* zinc-blende AlP (space group F-43m), +1.5% uniaxial strain along [001], other dimensions held: BLYP+D3(BJ) total energy per atom referenced to zero strain 1.849 meV per atom, σ (uniaxial, tension positive) 1.898 GPa
* TiTa2W2C5 (space group Imm2): PET-OMat-S (machine-learned potential) (remark: without LO-TO splitting) highest Γ-point phonon frequency 653 cm^-1
* zinc blende gallium monoarsenide (space group F-43m), under uniaxial strain of -4.5% in the [111] direction, other dimensions fixed: revPBE total energy per atom referenced to zero strain 20.20 meV per atom, σ (uniaxial, tension positive) -6.079 GPa
* MnFeCo2 (space group Cmm2): GGA-PBE calculated band gap Eg 0.00 eV
* double perovskite ScPb2SbO6: r2SCAN+rVV10 (remark: doubtful) harmonic mean of the directional hole effective masses 0.886 m_e
* VCrCl6, 2D form, ΔL/L0 = +1% along the in-plane direction orthogonal to a shortest lattice vector, other dimensions clamped: GGA-PBE (remark: doubtful: a control may not isolate what it is meant to, or may not be quite as described) CBM depth below vacuum 5.90 eV
* Cd3MgSn2O8 (space group Pm): GGA-PBEsol D_calc 7.032 g/cc, nearest-neighbor distance averaged over all atoms 2.118 Å, unit-cell parameter a 5.489 Å, b 3.172 Å, unit cell dimension c 9.860 Å, angle between the a and c axes of the conventional cell 90.08 deg
* InGa3Sb4 (space group Amm2): r²SCAN (remark: without LO-TO splitting) highest Γ-point phonon frequency 212 cm^-1
* Zn2GaAl3O8 (space group Cm), biaxially strained by +2.4% in the (100) plane: SCAN (remark: doubtful) harmonic mean of the directional hole effective masses 1.534 m_e
* Si5GeN8 (space group Pm): GGA-PBE harmonic mean of the directional hole effective masses 1.110 m_e
* Si3GeO8 (space group Pmmm): HSE06@PBE calculated band gap Eg 6.12 eV
* Ag2CuSn (space group P3m1): PET-OMat-S (machine-learned potential) atomic volume 18.6 Å³ per atom
* α-tellurium(IV) oxide: GGA-PBEsol average high-frequency dielectric constant 6.148, n_avg (long-wavelength limit, mean over directions) 2.479, optical birefringence (extraordinary minus ordinary) 0.175; vs expt.: electronic permittivity = 5.38 (alpha, tetragonal paratellurite, single crystal, along c, 300 K, FT-IR reflectance), refractive index = 2.27 (at 633 nm), size of the birefringence = 0.16 (paratellurite, single crystal, at 589 nm)
* HfTi3O8 (space group C2/m): DFT-LDA calculated minimum direct energy gap 1.848 eV
* Bi4S3Te3, 2D form: GGA-PBE (remark: doubtful) ionization energy 5.33 eV
* Zn4SSe2Te (space group P3m1), +2.4% equibiaxial strain in (0001), other strain components zero: HSE06@PBE calculated band gap Eg 1.16 eV